First-principles data

[PBE0] WZ indium phosphide: computed band gap = 2.2 eV [experiment: InP (P63mc): band gap 1.42 eV (nanostructure, 300 K, photoluminescence)]
[PBEsol] ordered Mg0.8Zn0.2O [I4/m, tetragonal]: computed band gap = 3.1 eV
[revPBE+D3(BJ)] nevskite (bismuth monoselenide), (0001) biaxial strain, ε = -3%: computed band gap = 0.0 eV
[r²SCAN+rVV10] ordered K0.5Li0.5HO [Pm, monoclinic], (100) biaxial strain, ε = -1%: computed band gap = 3.4 eV
[PBEsol] intermetallic Cr3Ir [Pm-3n, cubic], -0.8% [110] uniaxial strain: computed band gap = 0.0 eV [experiment: unstrained Cr3Ir (Pm-3n): band gap 0 eV (a metal, no gap)]
[HSE06@PBE] stishovite (silica) [P42/mnm, tetragonal]: computed band gap = 7.3 eV [experiment: optical gap 8.75 eV (single crystal, 290 K, optical absorption threshold)]
[TPSS] ordered Sn1.5Ge0.5C [P3m1, trigonal]: computed band gap = 0.0 eV
[LDA] FeBr3 (iron(III) bromide) [R-3, rhombohedral] (remark: not the ground state): computed band gap = 0.0 eV
[HSE06@PBE] Ca3SbPO8 [R3m, rhombohedral], in the Ca3AsPO8 lattice: computed band gap = 5.3 eV
[WC] Pb2TiSnO6 [Amm2]: computed band gap = 2.2 eV
[rev-vdW-DF2] NiPTe3 [R-3]: computed band gap = 0.0 eV
[optB88-vdW] intermetallic NbW7 [Cmmm, orthorhombic]: computed band gap = 0.0 eV